Calculated properties

With r2SCAN+D3(BJ), we obtain for C2N2Se (Cmce) (at 4 GPa) an atomic volume of 16.5 Å^3/atom. Measurements on C2N2Se (Pbca) at ambient pressure find a volume of 20.38 Å³/atom (diffraction).
Calculations on Ti2MoGe2Si4 (C222) (+1.5% biaxial strain in the (100) plane) with PBEsol yield an atomic volume of 14.5 Å^3/atom.
Calculations on Ga2In2PSb3 (R3m) with r²SCAN yield an atomic volume of 29.7 Å^3/atom.
With PBEsol, we obtain for STi3 (P6_322) an atomic volume of 16.6 Å^3/atom.
Calculations on Sb2Sr2Zn (Cmc2_1) with PBEsol yield an atomic volume of 31.2 Å^3/atom.
With PET-MAD-S 1.6 (machine-learned potential), we obtain for CdNa6Sn2 (C2/m) an atomic volume of 28.8 Å^3/atom.
Calculations on In9GaPb2 (P4/mmm) (+0.5% biaxial strain in the (010) plane) with PBEsol yield an atomic volume of 26.1 Å^3/atom.
Calculations on Ag5Cu3 (Amm2) ([010] axis strained uniaxially by -1.6%) with r²SCAN yield an atomic volume of 15.1 Å^3/atom.